Computed values

hcp Ag (P63/mmc), +1.5% biaxial strain in the (0001) plane by SCC-DFTB (tight binding) -> lowest optical-branch frequency at the BZ center (negative for an imaginary mode) 41.28 cm-1
ordered Sc0.6In0.4N (R-3m) by r²SCAN -> calculated smallest direct gap 2.224 eV
NaCl-type GaN by PET-OMat-S (machine-learned potential) -> ΔHf -0.05 eV/atom [experiment: GaN (P63mc): formation enthalpy -100 kJ/mol]
Zr2CN (P-1) by GGA-PBEsol -> calculated band gap 0.00 eV
LuScO2Br2 (P4mm), -2.4% biaxial strain in the (001) plane by PBE+D3(BJ) -> E_strained − E_unstrained 13.80 meV atom⁻¹, mean in-plane stress σ∥ (positive = tensile) -5.056 GPa
La2GeBr2 (R-3m) by DFT-LDA (remark: without LO-TO splitting) -> highest-frequency Γ mode without LO–TO splitting 186 cm-1
Hf2CN (Pmmn), (100) in-plane biaxial strain of -0.8% by optB88-vdW -> density of states within about 0.2 eV of the Fermi energy 0.189 states/eV per atom, E_strained − E_unstrained 2.828 meV atom⁻¹, mean in-plane stress σ∥ (positive = tensile) -4.783 GPa
InGa3Al2P2As4 (P1), P1 order with 50% unlike pairs by GGA-PBEsol -> unit-cell edge length a 6.925 Å, length of lattice vector b 6.925 Å, lattice parameter c 6.932 Å, crystal density 4.516 g/cm3, mean nearest-neighbour (NN) spacing 2.408 Å
ordered PbGe0.25Sn0.75 (P2), uniaxial [001] strain of +1% by GGA-PBEsol -> calculated band gap 0.00 eV
ordered Mg0.5Cd0.5S0.25Se0.25Te0.5 (Pmm2), (001) in-plane biaxial strain of +1% by r²SCAN -> atomic volume 29.9 Å³ per atom
Cr2Ga (I4/mmm), at the lattice parameters of Cr2Al by GGA-PBEsol (remark: without LO-TO splitting) -> highest-frequency Γ mode without LO–TO splitting 369 cm-1
β-Si3N4 (P63/m), uniaxially strained by +3% along [11-20], zero transverse strain by GGA-PBE -> uniaxial stress σ (positive in tension) 11.71 GPa
LiAgH2 (Pmn21) by GGA-PBE -> atomic volume 10.7 Å³ per atom
Cd2V2O7 (C2/m) by PBE+U -> total magnetic moment per atom 0.00 μB per atom
1T-PtS2 (P-3m1), at the lattice parameters of PtSe2 by PBE+D3(BJ) -> lowest optical-branch frequency at the BZ center (negative for an imaginary mode) 251.5 cm-1
Ge2C3 (R3m), at 2 GPa by GFN1-xTB (tight binding) -> atomic volume 11.1 Å³ per atom
ScN (P63/mmc), (0001) in-plane biaxial strain of -1.5% by DFT-LDA (remark: doubtful: the gap is so narrow that the bands may be inverted) -> harmonic average of the effective mass of holes over crystal directions 0.326 m_0
CdSiAs2 (I-42d), on the lattice of ZnSiAs2 by GLLB-SC (remark: doubtful) -> electron band mass 0.32 m_0
MgCdHF3 (Cmcm) by optB88-vdW -> harmonic average of the effective mass of holes over crystal directions 2.215 m_0
ZrWO5 (Pm) by GLLB-SC -> harmonic average of the effective mass of holes over crystal directions 2.210 m_0
Y2O3 (P21/m), +1.5% biaxial strain in the (010) plane, other dimensions held by GLLB-SC -> electron band mass 0.99 m_0
Heusler Ni2ZnGe by revPBE -> atomic volume 12.5 Å³ per atom
TaTiS4, nanosheet by GGA-PBEsol -> mean nearest-neighbour (NN) spacing 2.438 Å, separation of the outermost nuclei along the surface normal 3.072 Å, unit-cell edge length a 3.290 Å, length of lattice vector b 5.709 Å, mean bond length between the Ti site and its 6 nearest neighbours 2.437 Å
Cu3Ga3Sn2 (P4mm) by RPBE -> calculated band gap 0.00 eV